DFT results

* TiNb3O8 in C2/m, #12, (001)-plane biaxial strain: -1.5%: MACE-MPA-0 (machine-learned potential) volume 11.8 Å³/atom
* Al2Nb3Ti3C4 in P3m1, #156: PET-OMAD-S (machine-learned potential) volume 12.8 Å³/atom
* Pb2HfTiO6 in Fm-3m, -2.4% uniaxial strain along [110]: r2SCAN meta-GGA volume 12.9 Å³/atom
* LiTi3S6 in P-3m1, +2% biaxial strain in the (0001) plane: r2SCAN meta-GGA density of states within about 0.2 eV of the Fermi level 0.408 states/eV per atom
* t-hafnium oxide, (001)-plane biaxial strain: -1.2%: HSE06@PBE calculated band gap 6.44 eV [measured: unstrained HfO2 (monoclinic, P21/c): band gap = 5.7 eV]
* AlGa2P2As in P3m1, #156, 2 GPa: GGA-PBEsol change in volume -2.338 %
* AgCuB2H8 in P3m1, #156, with the lattice vectors of NaAgB2H8: GGA-PBEsol calculated band gap 2.17 eV
* Al3InSb4 in Pm, #6, 0.5 GPa: HSE06@PBE calculated smallest direct gap 1.320 eV
* ScYO3 in R3c, -2.25% uniaxial strain along [0001]: GGA-PBEsol electron effective mass 0.93 m_e
* Al2In3NP4 in R3m, #160: PET-OMat-S (machine-learned potential) (remark: without LO-TO splitting) highest zone-center phonon 495 cm-1
* titanium orthosilicate (TiSiO4) in F-43m, #216: GGA-PBE electron effective mass 3.66 m_e
* gallium phosphide (GaP) in P63mc, #186, with the lattice vectors of GaAs: MACE-MPA-0 (machine-learned potential) (remark: without LO-TO splitting) highest zone-center phonon 305 cm-1 [measured: unstrained GaP (F-43m): highest zone-centre phonon = 364.8 cm⁻¹ (far-infrared ellipsometry)]